[PET-OMAD-S (machine-learned potential)] orthorhombic Mo₂RuCuAl₈ intermetallic (#25): shear modulus (Hill average) = 54.95 GPa, Young's modulus (Hill average) = 141.4 GPa, Poisson's ratio (Hill average) = 0.286, longitudinal speed of sound in a polycrystal = 6.374 km/s, transverse speed of sound in a polycrystal = 3.487 km/s, elastic Debye temperature = 445.7 K
[DFT (PBEsol)] Zr2S3Se, sheet: ionization potential = 6.02 eV
[DFT (PBEsol)] monoclinic TiTaGeSi₃ (#5), at 3 GPa: density of states within about 0.2 eV of the Fermi level = 0.253 states/eV per atom
[DFT (PBEsol)] orthorhombic MgSiN₂ (#33): static dielectric constant = 8.8 [experiment: static permittivity = 9.5 (powder)]
[PET-OMAD-S (machine-learned potential)] monoclinic zirconium tantalum niobium silicide Zr₂TaNbSi₄ (#10), -1% biaxial strain in the (100) plane: energy relative to the unstrained cell = 1.056 meV/atom, mean in-plane stress, positive in tension = -1.002 GPa
[DFT (PBE)] tetragonal Li₃Co₄O₄F₃ (#139), -1% biaxial strain in the (001) plane: strain normal to the (001) plane = 1.023 %
[DFT-LDA] β-LiAsSe₂: hole mass (harmonic mean over directions) = 0.823 m_e
[DFT (PBEsol)] trigonal Cd₃Hg₃S₅Se (#156), -3% biaxial strain in the (0001) plane: volume = 24.9 Å³/atom